Calculated properties

1. Ag2TeO4 (silver(I) tellurate) in C2/c, (0 0 1) slab, terminated by a half-occupied layer of Ag, with O beneath: r2SCAN outer atoms move out from slab middle (Ag) -0.37 Å
2. Y3GaS6 in Cmc21, yttrium vacancy (VY), at (0.18, 0.4, 0.09) on the 8b Wyckoff position: r2SCAN with HSE06 band edges (remark: further charges may be stable) transition level above valence band (+3/+1) 0.59 eV, transition level below conduction band (+3/+1) 2.50 eV, transition level above valence band (+1/-1) 1.10 eV, transition level below conduction band (+1/-1) 2.00 eV, transition level above valence band (-1/-3) 1.69 eV, transition level below conduction band (-1/-3) 1.41 eV
3. K3NbS4 (0 1 0) in Pnma, K-terminated, with S beneath, from the bulk band edges: r2SCAN+rVV10 ionization potential 4.49 eV
4. ZrP2S6 in R3: r2SCAN+rVV10 layer thickness between outermost nuclei 3.32 Å, layer strain when freed 0.3 %, layer spacing in the crystal 6.46 Å, shortest contact between layers 3.72 Å
5. AgCuS (copper silver sulfide) in Pnma, (1 1 0) slab, Ag-terminated, with Cu2S2 beneath: r2SCAN surface energy 0.32 J/m²
6. Pd2Si in Pnma, (210) surface, ending in Si over Pd: r2SCAN outer atoms move out from slab middle (Si) -0.16 Å
7. Ba0.5Sr0.5MoO4 in I41/a, statistically disordered mixed crystal: HSE06 calculated band gap with spin-orbit coupling 5.41 eV, calculated gap bowing 0.03 eV [measured: Ba0.5Sr0.5MoO4 (alloy, I41/a): band gap 4.71 eV (nanostructure, UV-visible absorption)]
8. ScV2Ga4 (1 0 0) in I4/mmm, terminated by 2 Ga, with ScV2 beneath: r2SCAN surface energy 1.84 J/m²
9. 1T-vanadium(IV) sulfide (01-13) in P-3m1, S-terminated, with V beneath: r2SCAN+rVV10 work function 5.77 eV
10. HfRh4Zn3 in P4/mmm, (100) surface, ending in Rh2Zn2 over HfRh2Zn: r2SCAN work function 4.63 eV
11. CuGePS in R3m, copper-site magnesium (MgCu): HSE06 transition level above valence band (+1/0) 0.62 eV, transition level below conduction band (+1/0) 0.03 eV
12. Sc4Pt3Zn (11-20) in R-3m, Sc4Pt3Zn-terminated, with Sc4Pt3Zn beneath: r2SCAN work function 3.66 eV
13. 2H-MoTe2 in P63/mmc, Te vacancy: r2SCAN+rVV10 with HSE06 band edges transition level above valence band (0/-1) 0.85 eV, transition level below conduction band (0/-1) 0.33 eV
14. La4NS3Cl3 in P63mc, neutral lanthanum vacancy (VLa), La-rich chemical potential, lattice site 6c, frac. coords. [0.2, 0.8, 0.46]: r2SCAN defect formation energy 7.89 eV
15. baddeleyite (zirconium oxide), silicon–fluorine complex (Si_Zr–F_i): HSE06 (remark: Si_Zr–F_i(+1) can rearrange into a lower defect; the host may rearrange around Si_Zr–F_i(0); Si_Zr–F_i can rearrange into a lower defect; the host may rearrange around Si_Zr–F_i(+1)) transition level above valence band (+1/0) 0.47 eV, transition level below conduction band (+1/0) 4.74 eV
16. h-boron nitride in P63/mmc, aluminum–vacancy complex (AlB–VN): HSE06 net spin moment (charge +1) 0 μB, net spin moment (charge 0) 1 μB
17. LuBiO3 in Pnma, Pb on Bi's site: r2SCAN with HSE06 band edges transition level above valence band (+1/0) 0.85 eV, transition level below conduction band (+1/0) 3.10 eV, transition level above valence band (0/-1) 0.95 eV, transition level below conduction band (0/-1) 3.01 eV
18. Sr2PbO4 (strontium orthoplumbate) in Pbam, (0 1 0) slab, Sr-terminated, with O beneath and, on the other side, O-terminated, with Pb beneath: r2SCAN mean surface energy 1.17 J/m², filled surface states above valence top 0.72 eV, empty surface states below conduction bottom 0.78 eV, mean tensile surface stress averaged over directions 0.4 N/m
19. Ba2Ca(BO3)2 (0 0 1) in C2/m, Ba-terminated, with 2 O beneath, from the bulk band edges: HSE06 ionization potential 5.09 eV
20. BaMg2P2 in P-3m1, barium-on-magnesium antisite defect (BaMg): r2SCAN+rVV10 with HSE06 band edges unpaired electrons (charge +1) 1, unpaired electrons (charge 0) 0.00
21. monoclinic HfO2 in P21/c, C on O's site next to Ca on Hf's site: PBE0 binding energy (positive if they attract) (C_O(+4) + Ca_Hf(-2) → C_O–Ca_Hf(+2)) 2.58 eV, binding energy (positive if they attract) (C_O(+2) + Ca_Hf(-2) → C_O–Ca_Hf(0)) 1.69 eV, binding energy (positive if they attract) (C_O(+1) + Ca_Hf(-2) → C_O–Ca_Hf(-1)) 1.02 eV, binding energy (positive if they attract) (C_O(-1) + Ca_Hf(-2) → C_O–Ca_Hf(-3)) -0.54 eV, binding energy (positive if they attract) (C_O(-2) + Ca_Hf(-2) → C_O–Ca_Hf(-4)) -1.66 eV
22. Sb2SeS2 (10-14) in R-3m, Sb-terminated, with S beneath, from the bulk band edges: r2SCAN+rVV10 ionization potential 4.91 eV
23. rutile stannic oxide, indium–nitrogen complex (InSn–NO): HSE06 binding energy (positive if they attract) (In_Sn(-1) + N_O(0) → In_Sn–N_O(-1)) -0.10 eV
24. Zn2SiO4 in I-42d, N on O's site, in the growth that favours it most: r2SCAN with HSE06 band edges formation energy with Fermi level at valence band top (charge 0) 2.17 eV, formation energy with Fermi level at valence band top (charge -1) 5.23 eV
25. Mn3GeC (1 1 0) in I4/mcm, Mn-terminated, with Mn2C2 beneath: r2SCAN work function 4.36 eV
26. Cu2Cr3GeS8 (0001) in R-3m, Ge-terminated, with Cu beneath: r2SCAN work function 5.00 eV
27. cubic sodium tetraselenophosphate (1 1 0) in I-43m, terminated by a half-occupied layer of Na, with Se beneath, from the bulk band edges: HSE06 electron affinity 2.56 eV
28. GaAlTe3 in Cc, aluminum vacancy (VAl): r2SCAN+rVV10 with HSE06 band edges (remark: further charges may be stable) unpaired electrons (charge -1) 0.00, unpaired electrons (charge -2) 1, unpaired electrons (charge -3) 0.00
29. GaN0.967P0.033 in P63mc, statistically disordered mixed crystal: r2SCAN energy of formation -0.62 eV per atom
30. BaIrF6 (barium hexafluoroiridate(IV)) in R-3, (14-50) slab, terminated by F (out of BaIrF2), with a half-occupied layer of F, a half-occupied layer of F, BaIrF (out of BaIrF2) and 2 F beneath: r2SCAN outer atoms move out from slab middle (F) -0.04 Å
31. NbFe6Ge6 (10-11) in P6/mmm, terminated by 2 Ge, with 3 Fe beneath: r2SCAN tensile surface stress averaged over directions 2.4 N/m
32. M-yttrium orthotantalate (1 1 0), YO-terminated, with O beneath, from the bulk band edges: HSE06 ionization potential 6.30 eV